Computed values

When MgMnB$_2$O$_6$ (space group #148) is calculated with r2SCAN+U, the net magnetic moment μ is 0.0 Bohr magnetons per atom.
When Mo$_2$CuCl$_7$ (space group #2) is calculated with r2SCAN+rVV10, the calculated minimum direct band gap is 1.43 eV.
When Co3S8 (space group R-3) is calculated with r²SCAN, the maximum local magnetic moment is 0.46 μ_B, the saturation magnetic polarisation J$_s$ is 0.07 T, the modulus of the electron spin polarization P(E$_F$) is 100 % and the E(lowest non-FM order) − E(FM) is 11 meV per magnetic atom.
We ran r2SCAN+rVV10 on Rb$_2$TeS$_2$ (space group #59) and found that its atomic volume is 31 Å3/atom.
When N$_2$S$_3$O$_5$ (space group #8) is calculated with r2SCAN+D4, the atomic volume is 17 Å3/atom.
When Be$_5$Fe (space group #216) (NM calculation) is calculated with r²SCAN, the calculated electronic band gap is 0.0 eV.
When Bi$_4$GaTi$_3$Ba (space group #191) (NM calculation) is calculated with r²SCAN, the atomic volume is 28 Å3/atom.
We ran r²SCAN on TiBa$_2$LiN$_3$ (space group #129) and found that its atomic volume is 17 Å3/atom.
We ran a test of r2SCAN+U+rVV10's magnetic order (no splitting calculated) on CoCs$_2$Br$_4$ (space group #62) and found that its HSE06-calculated average altermagnetic (AM) splitting of opposite-spin bands is 0.000 eV.
We ran r²SCAN on Fe$_2$CuLiTe$_4$ (space group #121) and found that its maximum local magnetic moment is 3.45 μ_B and its saturation magnetic polarisation J$_s$ is 0.00 T.
When W4FeSi2B (space group I4/mcm) is calculated with r²SCAN, the net magnetic moment μ is 0.3 Bohr magnetons per atom.
When LuB2C2 (space group Pbam) (no spin) is calculated with r²SCAN, the atomic volume is 10 Å3/atom. As measured, LuB2C2 (P4/mbm) has a volume of 9.76 Å³/atom (diffraction).
When Rh$_2$Ni$_6$Mo (space group #71) is calculated with GGA-PBE, the calculated electronic band gap is 0.0 eV.
We ran r²SCAN on Y3Co2Si3 (space group Cmcm) and found that its D$_{calc}$ is 5.33 g/cm^3, its signed distance to the hull of all other phases (positive above) is 22 meV per atom, its cohesive energy is 5.21 eV atom⁻¹ and its total density of states (TDOS) at E$_F$ is 0.32 per eV per atom.
When ReBe$_4$N$_5$ (space group #82) is calculated with r²SCAN, the net magnetic moment μ is 0.0 Bohr magnetons per atom.
We ran r2SCAN+rVV10 on Tl3OI (space group Pm-3m) and found that its D$_{calc}$ is 8.64 g/cm^3, its signed distance to the hull of all other phases (positive above) is 237 meV per atom, its cohesive energy is 2.74 eV atom⁻¹ and its total density of states (TDOS) at E$_F$ is 0.23 per eV per atom.